First-principles data

Calculations on InGa4NAs4 (R3m) with GFN1-xTB (tight binding) yield a cell volume per atom of 21.6 A^3/atom. Calculations on tetragonal AlBN2 (P-4m2) (-1% (001) biaxial strain) with DD-r²SCANH yield a theoretical bandgap energy of 4.64 eV. Calculations on rhombohedral AuBa2Sb (R-3m) with vdW-DF3-opt1 (remark: doubtful: it includes the strain energy of another functional's geometry) yield an E_f of -1.01 eV per atom. With optB86b-vdW, we obtain for orthorhombic TiVHf2N4 (Pmm2) (remark: doubtful: it includes the strain energy of another functional's geometry) an E_f of -1.75 eV per atom. With DFT (r2SCAN), we obtain for chalcopyrite CdSiAs2 (I-42d) a cell volume per atom of 23.9 A^3/atom. Calculations on tetragonal AuKCs3Cl3 (P4/mmm) with DFT-LDA yield an incompressibility of 18 GPa. With hybrid DFT (HSE06), we obtain for orthorhombic Sn2Cu2InAg3 (Amm2) (fixed Ag3AuCu2Sn2 cell) (remark: doubtful: differences from other cells or methods may come from unequal k-meshes, smearings or other settings) a DOS near E_F (about ±0.2 eV) of 0.250 states/eV per atom. Calculations on orthorhombic ordered BaPtZn0.75Cd0.25 (Imm2) with PET-MAD-S 1.6 (machine-learned potential) yield a S-wave velocity of the polycrystalline material of 1.483 km s⁻¹ and an elastic Debye temperature θ_D of 166.3 K. Calculations on tetragonal Ca5Sb2OTe (P4/mmm) with DFT (PBEsol) yield an incompressibility of 49 GPa. With DFT (r2SCAN), we obtain for HfGeSi2O8 (Immm) a cell volume per atom of 9.4 A^3/atom. With DFT (PBEsol), we obtain for LuTaS4 (C2/c) a cell volume per atom of 20.2 A^3/atom. Calculations on CuAl2-type CuIn2 (+4.5% shear, axes [001] and [100]) with DFT-LDA yield a DOS near E_F (about ±0.2 eV) of 0.351 states/eV per atom, a strain energy of 2.899 meV/atom and a shear component of the stress tensor of 1.230 GPa. With hybrid DFT (HSE06), we obtain for tetragonal ordered SrS0.5Te0.5 (P4/mmm) a theoretical bandgap energy of 2.75 eV. With PET-OMAD-S+D3(BJ) (machine-learned potential), we obtain for Ba2Cu2Cd2S5 (C2/m) (remark: without LO-TO splitting) a maximum zone-center phonon frequency (no LO-TO splitting) of 312 cm⁻¹. Calculations on trigonal Sn2SrS3 (P-3m1) with hybrid DFT (HSE06) (remark: doubtful: it includes the strain energy of another functional's geometry) yield an E_f of -0.95 eV per atom. With DFT (PBEsol), we obtain for rhombohedral SnHfCd2O6 (R3) a lowest zone-center optical phonon frequency (negative if imaginary) of 79.03 cm⁻¹, a direction-averaged optical dielectric constant of 4.997, a mean long-wavelength refractive index of 2.236 and a Δn (n_e − n_o) of -0.062. Calculations on monoclinic Bi2AgCuO4 (C2/m) with hybrid DFT (HSE06) yield a theoretical bandgap energy of 2.38 eV. Calculations on CdGeP2 chalcopyrite (uniaxial strain ε = -1.5% along [001]) with DFT (PBEsol) yield a strain energy of 0.893 meV/atom and a longitudinal stress in uniaxial tension (+) or compression (−) of -0.846 GPa. Calculations on tetragonal PbTe3 (P4/mmm) (fixed SnTe3 cell) with MS-PBEl (remark: doubtful: the k-mesh, or the interpolation on it, may be too coarse) yield a DOS near E_F (about ±0.2 eV) of 0.412 states/eV per atom and a mean Fermi speed of 11.17 10⁵ m/s. With hybrid DFT (HSE06), we obtain for rhombohedral Sc2NiO (R3m) (remark: without LO-TO splitting) a maximum zone-center phonon frequency (no LO-TO splitting) of 353 cm⁻¹. With DFT (PBEsol), we obtain for hexagonal InCuHf (P63mc) a lowest zone-center optical phonon frequency (negative if imaginary) of 101.0 cm⁻¹. Calculations on rhombohedral In3O2 (R-3m) with WC yield a DOS near E_F (about ±0.2 eV) of 0.371 states/eV per atom. With GFN1-xTB (tight binding), we obtain for 2H-WSe2 (uniaxial strain ε = +3% along [11-20]) a cell volume per atom of 19.3 A^3/atom. Experimentally, unstrained WSe2 (P63/mmc) has a volume of 20.26 Å³/atom (diffraction). With hybrid DFT (HSE06), we obtain for rhombohedral TiZr2Te6 (R-3) a DOS near E_F (about ±0.4 eV) of 0.243 states/eV per atom. With DFT (r2SCAN), we obtain for Ni4Mg2In5Sn (P-42m) a cell volume per atom of 19.3 A^3/atom. Calculations on rhombohedral NaClF6 (R-3) with DFT (PBEsol) yield a C44 of 9.54 GPa. With sX-LDA, we obtain for orthorhombic TaSn2ScO6 (Amm2) a theoretical bandgap energy of 2.89 eV. With HSEsol, we obtain for orthorhombic InAl2Y6Mg3 (Immm) a DOS near E_F (about ±0.4 eV) of 0.456 states/eV per atom and an excess enthalpy over a mechanical mixture of Fm-3m MgY2Al and Fm-3m MgY2In of -2.025 meV/atom. With hybrid DFT (HSE06), we obtain for HgGeF6 (R-3) a theoretical bandgap energy of 4.88 eV. With DFT (PBEsol), we obtain for rhombohedral SbGaS3 (R3c) a harmonic mean of the directional hole effective masses of 0.466 m₀ and a highest Γ-point phonon frequency of the simulation cell of 317.3 cm⁻¹. Calculations on rhombohedral Ti3Te4 (R-3m) with rVV10 yield a cell volume per atom of 26.4 A^3/atom. With hybrid DFT (HSE06), we obtain for BaCdAu2Zn (F222) (remark: doubtful) a DOS near E_F (about ±0.4 eV) of 0.425 states/eV per atom.